tetragonal RhCuAl2 (P4/mmm, no. 123) by PBE -> incompressibility 152 GPa
B2 AuZn (Pm-3m, no. 221) by PBEsol -> incompressibility 146 GPa [lab value: bulk modulus 131.5 GPa (single crystal, from measured elastic constants)]
cubic cadmium(II) selenide (CdSe) (F-43m, no. 216), in the unit cell of CdS by r2SCAN -> incompressibility 90 GPa [lab value: unstrained CdSe (P63mc): bulk modulus 55 GPa]
tetragonal TiHfCN (P4/mmm, no. 123) by PBE -> incompressibility 258 GPa
hexagonal B2NP (P-6m2, no. 187) by rev-vdW-DF2 -> incompressibility 91 GPa
orthorhombic ordered LiMnP0.25As0.75 (Amm2, no. 38) by MACE-MPA-0 (machine-learned potential) -> incompressibility 69 GPa
zinc-blende gallium mononitride (F-43m, no. 216) by PBE+D3(BJ) -> incompressibility 178 GPa [lab value: GaN (P63mc): bulk modulus 202.4 GPa (experimental value quoted from Tsuchiya et al.)]
orthorhombic AgNaSe (Pnma, no. 62) by PET-OMat-S (machine-learned potential) -> incompressibility 40 GPa
rhombohedral ScIn2AlO6 (R3, no. 146) by SevenNet-0 (machine-learned potential) -> incompressibility 164 GPa
trigonal Ti3S5Se (P3m1, no. 156) by PBE+D3(BJ) -> incompressibility 45 GPa
monoclinic TaTi2NiSi4 (Pm, no. 6) by PET-OMat-S (machine-learned potential) -> incompressibility 154 GPa
rhombohedral Zr2NS (R-3m, no. 166) by SevenNet-0 (machine-learned potential) -> incompressibility 158 GPa
cubic copper monochloride (CuCl) (F-43m, no. 216), in the unit cell of CuBr by PBE+U -> incompressibility 17 GPa [lab value: unstrained CuCl (zincblende, F-43m): bulk modulus 40 GPa]
cubic MgLiSn (F-43m, no. 216) by PET-OMat-S (machine-learned potential) -> incompressibility 43 GPa
tetragonal SrMgTe2 (P4/mmm, no. 123) by AM05 -> incompressibility 38 GPa
hexagonal CaZn5 (P6/mmm, no. 191) by CHGNet 0.3.0 (machine-learned potential) -> incompressibility 61 GPa
trigonal ordered In0.5Ga0.5As (P3m1, no. 156), in the unit cell of InGaSb2 by PET-OMAD-S (machine-learned potential) -> incompressibility 19 GPa
TiMo2ReS8 (Imm2) by GFN1-xTB (tight binding) (remark: doubtful: it relaxed to a cell whose proportions differ from the given one's by over 8%) -> incompressibility 52 GPa
orthorhombic ordered Si0.5Ge0.5 (Pmm2, no. 25) by r2SCAN -> incompressibility 84 GPa
HgZn4S5 (I-4m2) by LDA -> incompressibility 82 GPa
monoclinic TiNbAl6 (C2/m, no. 12) by MACE-MPA-0 (machine-learned potential) -> incompressibility 142 GPa
molybdenum (Mo) by SevenNet-l3i5 (machine-learned potential) -> incompressibility 272 GPa [lab value: bulk modulus 273 GPa (bcc, powder, 300 K, synchrotron XRD in diamond anvil cell)]
trigonal LaYGa2O6 (P-3m1, no. 164) by SevenNet-0 (machine-learned potential) -> incompressibility 152 GPa
cubic barium zirconium oxide (Pm-3m, no. 221) by BLYP -> incompressibility 141 GPa